Computed values

orthorhombic Hg3ZnS2Se2 (Cmm2, orthorhombic); r2SCAN meta-GGA; a 8.340 Å; lattice parameter b 8.421 Å; lattice parameter c 5.921 Å; D_calc 7.101 g/cm^3; average nearest-neighbor distance ⟨dNN⟩ 2.469 Å; minimum first-shell distance around Zn 2.343 Å
monoclinic Cu3Co5O8 (C2/m, monoclinic); PBE+U; a 11.12 Å; lattice parameter b 5.806 Å; lattice parameter c 5.769 Å; lattice parameter β (conventional cell) 119.5 degrees
rhombohedral CdHg2S2Se (R3m, rhombohedral), biaxially strained by -2.25% in the (0001) plane; r2SCAN meta-GGA; a 4.153 Å; lattice parameter c 31.83 Å; D_calc 6.880 g/cm^3; average nearest-neighbor distance ⟨dNN⟩ 2.558 Å; minimum first-shell distance around S 2.535 Å; maximum distance from S to its first-shell neighbors 2.567 Å
orthorhombic Cs2AuBi (Cmcm, orthorhombic), biaxially strained by -1.5% in the (001) plane; HSE06 hybrid DFT; a 11.77 Å; lattice parameter b 7.987 Å; lattice parameter c 7.618 Å; D_calc 6.233 g/cm^3; average nearest-neighbor distance ⟨dNN⟩ 3.224 Å; minimum first-shell distance around Bi 2.745 Å
Hg3Bi2S2Cl8 (C2/m), +1.6% biaxial strain in the (100) plane; r2SCAN+D3(BJ); a 12.93 Å; lattice parameter b 7.545 Å; lattice parameter c 9.439 Å; D_calc 5.576 g/cm^3; average nearest-neighbor distance ⟨dNN⟩ 2.594 Å; minimum first-shell distance around Hg 2.398 Å [observed: Hg3Bi2S2Cl8 (C2/m): a = 12.938, b = 7.383, c = 9.261 Å (on the paper's own axes); unstrained Hg3Bi2S2Cl8 (monoclinic): density = 5.744 g/cm³ (calculated from X-ray cell)]
tetragonal CoPt3Al12 (P4/mmm, tetragonal), biaxially strained by -0.75% in the (001) plane; r2SCAN meta-GGA; a 3.831 Å; lattice parameter c 15.52 Å; D_calc 7.054 g/cm^3; average nearest-neighbor distance ⟨dNN⟩ 2.684 Å; minimum first-shell distance around Pt 2.709 Å; maximum distance from Pt to its first-shell neighbors 2.797 Å
ZrVN2 (P3m1), +1% biaxial strain in the (0001) plane; r2SCAN meta-GGA; a 3.161 Å; lattice parameter c 14.61 Å; D_calc 6.709 g/cm^3; average nearest-neighbor distance ⟨dNN⟩ 2.169 Å; minimum first-shell distance around Zr 2.223 Å; maximum distance from Zr to its first-shell neighbors 2.272 Å
C4H4O2 (P21), +3% biaxial strain in the (001) plane; HSE06+D3; a 3.973 Å; lattice parameter b 7.277 Å; lattice parameter c 7.419 Å; D_calc 1.327 g/cm^3; average nearest-neighbor distance ⟨dNN⟩ 1.124 Å; minimum first-shell distance around C 1.091 Å [observed: C4H4O2 (P21): a = 7.887, b = 7.121, c = 3.937 Å (single crystal, single-crystal X-ray diffraction, on the paper's own axes)]
B8 aluminum arsenide, uniaxial strain ε = +1% along [0001]; r2SCAN meta-GGA; a 3.750 Å; lattice parameter c 5.961 Å; D_calc 4.663 g/cm^3; average nearest-neighbor distance ⟨dNN⟩ 2.628 Å; minimum first-shell distance around Al 2.628 Å; maximum distance from Al to its first-shell neighbors 2.628 Å [observed: unstrained AlAs (zincblende, F-43m): density = 3.74 g/cm³ (300 K)]
LiNbO3-type ZnSnO3 (R3c), +1.5% biaxial strain in the (11-20) plane; HSE06 hybrid DFT; a 5.317 Å; lattice parameter c 14.25 Å; D_calc 6.720 g/cm^3; average nearest-neighbor distance ⟨dNN⟩ 2.016 Å; minimum first-shell distance around O 2.002 Å; maximum distance from O to its first-shell neighbors 2.375 Å [observed: unstrained ZnSnO3 (R3c): a = 5.262, c = 14.003 Å (powder)]
tetragonal Sr3Zn (P4/mmm, tetragonal); r2SCAN meta-GGA; a 4.002 Å; lattice parameter c 10.45 Å; D_calc 3.256 g/cm^3; average nearest-neighbor distance ⟨dNN⟩ 3.538 Å; minimum first-shell distance around Zn 3.384 Å; maximum distance from Zn to its first-shell neighbors 3.384 Å
MnFe5PtCo (Amm2), at 7.5 GPa; GGA-PBEsol; a 2.809 Å; lattice parameter b 8.060 Å; lattice parameter c 8.054 Å; D_calc 10.71 g/cm^3; average nearest-neighbor distance ⟨dNN⟩ 2.412 Å; minimum first-shell distance around Mn 2.388 Å
FePtSb6 (C2/m); r2SCAN meta-GGA; a 13.05 Å; lattice parameter b 9.223 Å; lattice parameter c 9.241 Å; D_calc 8.272 g/cm^3; average nearest-neighbor distance ⟨dNN⟩ 2.552 Å; lattice parameter β (conventional cell) 134.9 degrees
rhombohedral CoPtCu5 (R3m, rhombohedral), biaxially strained by +1.2% in the (0001) plane; r2SCAN meta-GGA; a 2.622 Å; lattice parameter c 43.63 Å; D_calc 10.96 g/cm^3; average nearest-neighbor distance ⟨dNN⟩ 2.534 Å; minimum first-shell distance around Co 2.539 Å; maximum distance from Co to its first-shell neighbors 2.622 Å
copper; r2SCAN meta-GGA; a 3.579 Å; D_calc 9.210 g/cm^3; average nearest-neighbor distance ⟨dNN⟩ 2.530 Å; shortest Cu nearest-neighbor distance 2.530 Å [observed: a = 3.615 Å (polycrystal, electropolished, commercial-purity copper M1, X-ray diffraction), density = 8.933 g/cm³ (fcc, 293 K, X-ray)]
hexagonal CePt2Zn3 (P6/mmm, hexagonal); GGA-PBEsol; a 5.263 Å; lattice parameter c 4.280 Å; D_calc 11.75 g/cm^3; average nearest-neighbor distance ⟨dNN⟩ 2.694 Å
WO3 (P-421m), +1.5% biaxial strain in the (110) plane; HSE06 hybrid DFT; a 7.569 Å; lattice parameter c 3.949 Å; D_calc 6.811 g/cm^3; average nearest-neighbor distance ⟨dNN⟩ 1.783 Å; minimum first-shell distance around O 1.752 Å; maximum distance from O to its first-shell neighbors 2.013 Å [observed: unstrained WO3 (P21/c): density = 7.27 g/cm³]
orthorhombic RuIrCo6 (Pmm2, orthorhombic); GGA-PBEsol; a 2.567 Å; lattice parameter b 7.959 Å; lattice parameter c 4.445 Å; D_calc 11.83 g/cm^3; average nearest-neighbor distance ⟨dNN⟩ 2.450 Å
tetragonal FeCuGa2 (P4/mmm, tetragonal), uniaxial strain ε = -1.2% along [001]; GGA-PBEsol; a 3.957 Å; lattice parameter c 3.172 Å; D_calc 8.656 g/cm^3; average nearest-neighbor distance ⟨dNN⟩ 2.536 Å; minimum first-shell distance around Fe 2.536 Å; maximum distance from Fe to its first-shell neighbors 2.798 Å
tetragonal MgCdSc3Ag (I4/mmm, tetragonal); r2SCAN meta-GGA; a 4.912 Å; lattice parameter c 21.38 Å; D_calc 4.886 g/cm^3; average nearest-neighbor distance ⟨dNN⟩ 3.005 Å; minimum first-shell distance around Sc 2.964 Å; maximum distance from Sc to its first-shell neighbors 3.686 Å
rock-salt YSe (Fm-3m), at 3 GPa; r2SCAN meta-GGA; a 5.696 Å; D_calc 6.033 g/cm^3; average nearest-neighbor distance ⟨dNN⟩ 2.848 Å; minimum first-shell distance around Se 2.848 Å; maximum distance from Se to its first-shell neighbors 2.848 Å; change in cell volume -3.250 % [observed: YSe (rock-salt, Fm-3m) at ambient pressure: a = 5.71 Å]
trigonal Ga3AlTeSe3 (P3m1, trigonal), pressurized to 4 GPa; HSE06+D3; a 3.754 Å; lattice parameter c 31.06 Å; D_calc 5.264 g/cm^3; average nearest-neighbor distance ⟨dNN⟩ 2.450 Å; minimum first-shell distance around Al 2.430 Å; maximum distance from Al to its first-shell neighbors 2.569 Å
trigonal VTi2Si3C6 (P3m1, trigonal), uniaxial strain ε = +1% along [11-20]; r2SCAN meta-GGA; a 3.168 Å; lattice parameter c 15.81 Å; D_calc 3.639 g/cm^3; average nearest-neighbor distance ⟨dNN⟩ 1.922 Å; minimum first-shell distance around Si 1.885 Å; maximum distance from Si to its first-shell neighbors 1.931 Å
hexagonal cesium nickel tribromide (P63/mmc, hexagonal); r2SCAN meta-GGA; a 7.574 Å; lattice parameter c 6.267 Å; D_calc 4.601 g/cm^3; average nearest-neighbor distance ⟨dNN⟩ 2.807 Å [observed: a = 7.5 Å (hexagonal, cell with c = 6.24 A)]
trigonal ScHfTaO6 (P-31c, trigonal), biaxially strained by -0.75% in the (0001) plane; HSE06 hybrid DFT; a 5.218 Å; lattice parameter c 9.134 Å; D_calc 7.715 g/cm^3; average nearest-neighbor distance ⟨dNN⟩ 2.011 Å; minimum first-shell distance around Ta 1.982 Å; maximum distance from Ta to its first-shell neighbors 1.982 Å
monoclinic CoPdNi2Si4 (Pm, monoclinic), biaxially strained by +3% in the (001) plane; r2SCAN meta-GGA; a 5.450 Å; lattice parameter b 3.357 Å; lattice parameter c 5.653 Å; D_calc 6.343 g/cm^3; average nearest-neighbor distance ⟨dNN⟩ 2.301 Å; minimum first-shell distance around Si 2.246 Å
Ag3Au5Al6 (Amm2), at 2.5 GPa; r2SCAN meta-GGA; a 4.838 Å; lattice parameter b 4.837 Å; lattice parameter c 19.27 Å; D_calc 10.83 g/cm^3; average nearest-neighbor distance ⟨dNN⟩ 2.647 Å; minimum first-shell distance around Al 2.579 Å
Nb2CN (P-3m1); r2SCAN meta-GGA; a 3.036 Å; lattice parameter c 16.43 Å; D_calc 8.045 g/cm^3; average nearest-neighbor distance ⟨dNN⟩ 2.199 Å; minimum first-shell distance around C 2.170 Å; maximum distance from C to its first-shell neighbors 2.241 Å
rhombohedral Al2B3P4As (R3m, rhombohedral), biaxially strained by -3% in the (0001) plane; r2SCAN meta-GGA; a 3.387 Å; lattice parameter c 44.30 Å; D_calc 3.228 g/cm^3; average nearest-neighbor distance ⟨dNN⟩ 2.070 Å; minimum first-shell distance around Al 2.222 Å; maximum distance from Al to its first-shell neighbors 2.376 Å
monoclinic C12H8AgN5O3 (C2, monoclinic), pressurized to 1.5 GPa; r2SCAN+D3(BJ); a 26.72 Å; lattice parameter b 6.242 Å; lattice parameter c 3.438 Å; D_calc 2.202 g/cm^3; average nearest-neighbor distance ⟨dNN⟩ 1.192 Å; minimum first-shell distance around H 1.078 Å
rhombohedral Fe6Si (R-3m, rhombohedral), ferromagnetic order; r2SCAN meta-GGA; a 4.020 Å; lattice parameter c 17.17 Å; D_calc 7.529 g/cm^3; average nearest-neighbor distance ⟨dNN⟩ 2.432 Å
trigonal Mg2Y3In (P-3m1, trigonal); r2SCAN meta-GGA; a 5.343 Å; lattice parameter c 6.554 Å; D_calc 4.408 g/cm^3; average nearest-neighbor distance ⟨dNN⟩ 3.216 Å